DFT results

Compound; Symmetry; Case; experiment; Functional; Volume [Å³/atom]
triclinic CoNi7Si8; P-1; -; -; GGA-PBEsol; 11.8
monoclinic Pd4GaGe3; Cm; -; -; r²SCAN; 16.4
SrPm4S5; R-3m; -; -; r²SCAN; 23.9
tetragonal Ag7CuTa4Nb4O24; I4mm; -; -; HSE; 12.5
trigonal Li3MgAl8; P3m1; -; -; r²SCAN; 18.2
tetragonal WSi2; I4/mmm; -; volume = 13.48 Å³/atom (diffraction); GGA-PBEsol; 13.4
monoclinic MgNi3P2; C2/m; -; -; GGA-PBEsol; 12.3
LuAM (Lu4Al2O9); -; -; -; HSE; 13.0
cubic K; Im-3m; -; volume = 71.77 Å³/atom (66 K, diffraction); r²SCAN; 76.5
tetragonal MgZnSi2As4; I-4; -; -; HSEsol; 22.1
rhombohedral Mo3S3Cl; R-3; -; -; r²SCAN; 19.6
monoclinic Ti18BC15; C2/m; -; -; r²SCAN; 10.9
tetragonal CuAlOS; P4/nmm; -; -; r²SCAN; 14.2
Sc22Ge20C; I4mm; no spin; -; r²SCAN; 18.9
trigonal BaBi2O6; P-31m; -; -; r²SCAN+rVV10; 17.2
tetragonal Cs4TlI5; I4; -; -; r²SCAN+rVV10; 53.7
orthorhombic SmCrO3; Pnma; -; SmCrO3 (Pm-3m): volume = 11.50 Å³/atom (diffraction); r²SCAN+U; 11.3
monoclinic Mg2Ge3O8; C2/m; -; -; r²SCAN; 10.3
Mn5Ge; P-3m1; -; -; r²SCAN; 14.7
cubic SrLaFeTiO6; F-43m; -; -; r²SCAN+U+rVV10; 12.0
Zr5Se8; Cm; -; -; r²SCAN; 24.3
RbZr2(AsO4)3; R-3c; -; -; r²SCAN; 16.5
rhombohedral Li2TcCl6; R-3; -; -; r²SCAN+rVV10; 21.1
BiMn2O6; P-31m; -; -; r²SCAN; 11.1